First-principles data

Hf<sub>2</sub>GaN in #194 | DFT (LDA) | density of states within about 0.2 eV of the Fermi energy: 0.303 states/eV per atom
TiNb2CN2 in I4mm | LDA (VWN) | density of states within about 0.2 eV of the Fermi energy: 0.392 states/eV per atom
ZrPd<sub>5</sub> in #65 | PBEsol+SOC | density of states within about 0.2 eV of the Fermi energy: 0.440 states/eV per atom
CrNi<sub>2</sub>Ag in #123 | DFT (LDA) | density of states within about 0.2 eV of the Fermi energy: 0.891 states/eV per atom | mean carrier speed at the Fermi energy: 3.332 10⁵ m/s
Sr<sub>2</sub>Cr<sub>3</sub>As<sub>2</sub>O<sub>2</sub> in #119, -3% (001) biaxial strain | DFT-PBEsol | density of states within about 0.2 eV of the Fermi energy: 0.559 states/eV per atom | spin polarization near the Fermi level: 46.13 % | maximum site-projected spin moment: 2.619 Bohr magnetons | E<sub>strain</sub>: 13.61 meV per atom | average in-plane normal stress (+ tensile, − compressive): -4.767 GPa; vs measured: unstrained Sr2Cr3As2O2 (I4/mmm): ordered moment = 2.68 μB (for Cr, neutron powder diffraction)
AgSnBi in #216 | DFT (r2SCAN) | density of states within about 0.2 eV of the Fermi energy: 0.324 states/eV per atom | mean carrier speed at the Fermi energy: 5.952 10⁵ m/s | elastic stiffness coefficient c<sub>11</sub>: 77.47 GPa | elastic stiffness coefficient c<sub>12</sub>: 51.16 GPa | elastic stiffness coefficient c<sub>44</sub>: -4.96 GPa
In<sub>2</sub>B<sub>3</sub>P<sub>3</sub>As<sub>2</sub> in #160 | DFT (r2SCAN) | density of states within about 0.2 eV of the Fermi energy: 0.244 states/eV per atom
Mo<sub>4</sub>V<sub>2</sub>C<sub>3</sub> in #157 | DFT (r2SCAN) | density of states within about 0.2 eV of the Fermi energy: 0.476 states/eV per atom